First-principles data

TiRu<sub>3</sub>O<sub>8</sub> in Immm (-0.8% (001) biaxial strain) was studied in GFN1-xTB (tight binding), where its volume per atom equals 10 Å^3/atom.
nickel phosphorus trisulfide in C2/m (-0.5% (001) biaxial strain) was studied in LDA, where its maximum local spin moment equals 0.911 μ_B, its strain-induced change in total energy equals 0.558 meV/atom and its avg. in-plane stress (+ = tension) equals -1.071 GPa. Experimentally, unstrained NiPS3 (monoclinic layered honeycomb, C2/m) has an ordered moment of 1.05 μB (for Ni, quoted from earlier experiment).
Within PET-OMat-S (machine-learned potential), gadolinium oxide in P-3m1 (at the lattice parameters of Y<sub>2</sub>O<sub>3</sub>) (remark: without LO-TO splitting) is found to have a highest-frequency Γ mode without LO–TO splitting of 491 1/cm. When unstrained Gd2O3 (Ia-3) is measured, the highest zone-centre phonon is 569 cm⁻¹ (powder, Raman).
Within rSCAN, Li7TaAs4 in C2/c is found to have an electron band mass of 0.70 mₑ.
Within HSE06, GePS<sub>3</sub> in Pc is found to have a calculated lowest direct bandgap of 2.973 eV.
Hf4VN5 in R-3m (on the lattice of Ti4VN5) was studied in TPSS, where its D(E) averaged from about 0.2 eV below to about 0.2 eV above E<sub>F</sub> equals 0.322 states/eV per atom.
LuFe<sub>2</sub>O<sub>4</sub> in R-3m (spin-polarized, FM) was studied in PBEsol, where its net spin moment equals 1.3 μB/atom. In experiments on LuFe2O4 (charge-ordered layered rhombohedral-derived, R-3m), the saturation moment per atom is 0.4143 μB (magnetisation).
PtMoSe4 in P2/m was studied in LDA, where its D(E) averaged from about 0.2 eV below to about 0.2 eV above E<sub>F</sub> equals 0.619 states/eV per atom.
Within PBE, PbSiCSn in Pmm2 (remark: doubtful) is found to have a D(E) averaged from about 0.2 eV below to about 0.2 eV above E<sub>F</sub> of 0.284 states/eV per atom and a mean carrier speed at the Fermi energy of 7.298 10⁵ m/s.
Within HSEsol, TaPbS<sub>2</sub> in P6<sub>3</sub>/mmc is found to have a calculated E<sub>gap</sub> of 0.0 eV. Experiment gives TaPbS2 (P63/mmc) a band gap of 0 eV (a metal, no gap).
Within PBE, Pb3SSe2 in Immm (+2.4% biaxial strain in the (001) plane, other dimensions held) (remark: without LO-TO splitting) is found to have a highest-frequency Γ mode without LO–TO splitting of 162 1/cm.
dimanganese arsenide in P4/nmm (NM calculation) was studied in LDA (remark: doubtful: it includes the strain energy of another functional's geometry), where its energy relative to the FM-initialized state equals 117.7 meV per Mn atom.
Within rev-vdW-DF2, Ca<sub>2</sub>Sb<sub>2</sub>Te<sub>5</sub> in P-3m1 (remark: doubtful: it includes the strain energy of another functional's geometry) is found to have a formation energy from the elements of -0.8 eV atom⁻¹.
Within PBEsol, AuCuSb in Pmm2 is found to have a longest Au–neighbour distance in the first coordination sphere of 2.944 Å.
Within MACE-MPA-0 (machine-learned potential), ZnHgS<sub>2</sub> in R-3m is found to have a minimum optical phonon frequency ω<sub>min</sub> at the Γ point (imaginary modes negative) of -106.5 1/cm.
Within PBE+U, Sr<sub>3</sub>CdMn<sub>4</sub>O<sub>8</sub> in Pmmm is found to have a length of lattice vector a of 3.433 Å, a cell length b of 4.094 Å and a lattice constant c of 16.27 Å.
Within PBE, indium vanadate in Cmmm is found to have a formation energy from the elements of -1.9 eV atom⁻¹.
Cr<sub>2</sub>Pt<sub>2</sub>SnSb in R3m was studied in PET-OMat-S (machine-learned potential) (remark: not the ground state), where its C44 equals 25.49 GPa.
Within PBE, GaAlSb2 in Pmc21 (+1.8% shear strain between [100] and [010]) (remark: without LO-TO splitting) is found to have a highest-frequency Γ mode without LO–TO splitting of 309 1/cm.
Within PET-OMat-S (machine-learned potential), a sheet of MnBi2S4 is found to have a minimum optical phonon frequency ω<sub>min</sub> at the Γ point (imaginary modes negative) of 28.95 1/cm.
Within PET-MAD-S 1.6 (machine-learned potential), TaRu<sub>2</sub>N<sub>3</sub> in P-3m1 (under 9 GPa pressure) is found to have a volume per atom of 10 Å^3/atom.
Within r2SCAN, layered perovskite Sr<sub>2</sub>VO<sub>4</sub> (-1.5% (110) biaxial strain) is found to have a calculated E<sub>gap</sub> of 0.0 eV. When Sr2VO4 (I4/mmm) is measured, the band gap is 0.2 eV (film, optical conductivity).
A nanosheet of InGaS<sub>3</sub> (at the lattice parameters of InGaSe<sub>3</sub>) was studied in PBE, where its average distance from each atom to its closest neighbor equals 2.419 Å, its thickness excluding van der Waals radii equals 5.918 Å and its mean radius of the first coordination shell around the sulfur site equals 2.486 Å.
Within HSE06, cubic Na3SbSe4 in I-43m (-1.2% biaxial strain in the (001) plane) is found to have a calculated E<sub>gap</sub> of 1.8 eV.